Computed values

According to MACE-MPA-0 (machine-learned potential), monoclinic Sn4PbSe5 [C2/m] has an E_f of -0.46 eV/atom. At the r2SCAN meta-GGA level, a substitutional bismuth impurity at the tellurium site (BiTe) (next to 4 Hg) in monoclinic Zn2Hg4Se3Te3 [Pm] (substituted fraction x = 1/6) shows a unit cell dimension a of 7.553 Å, a unit-cell edge length b of 4.357 Å, a c-axis lattice parameter of 10.95 Å, an average distance from the dopant site to its 4 nearest neighbors of 2.806 Å and a relative change in mean atomic volume of 0.130 %. According to r2SCAN meta-GGA, an atomically thin sheet of As2Te3 has a unit cell dimension a of 4.049 Å and a vertical height h between the lowest and highest atoms of 6.900 Å. At the HSE06 hybrid DFT level, a substitutional copper impurity at the platinum site (CuPt) in cubic AlPt2 [Fm-3m] (substituted fraction x = 1/16) shows a N(E) within ~0.4 eV of E_F of 0.203 states/eV per atom. According to HSE06 hybrid DFT, a substitutional barium impurity at the yttrium site (BaY) (site 2 of 3) in monoclinic Y2O3 (substituted fraction x = 1/12) has a unit cell dimension a of 14.04 Å, a unit-cell edge length b of 3.575 Å, a c-axis lattice parameter of 8.722 Å, an average distance from the dopant site to its 7 nearest neighbors of 2.632 Å and a relative change in mean atomic volume of 4.245 %. At the rVV10 level, rhombohedral MgTe [R-3m] shows a calculated lowest direct bandgap of 1.760 eV. Measurements on MgTe (F-43m) find a band gap of 3.6 eV. At the HSEsol level, a neutral F vacancy (site 2 of 3) in a sheet of AuCoF6 (32-atom cell) (remark: doubtful) shows an E_vac − E_VBM of 8.23 eV. At the GW (G0W0 from r²SCAN) level, Cs2InF5 [P4/mmm] shows a calculated largest spacing between adjacent energy levels near the Fermi level of 8.760 eV and a calculated gap between the highest occupied and lowest unoccupied levels of 8.760 eV.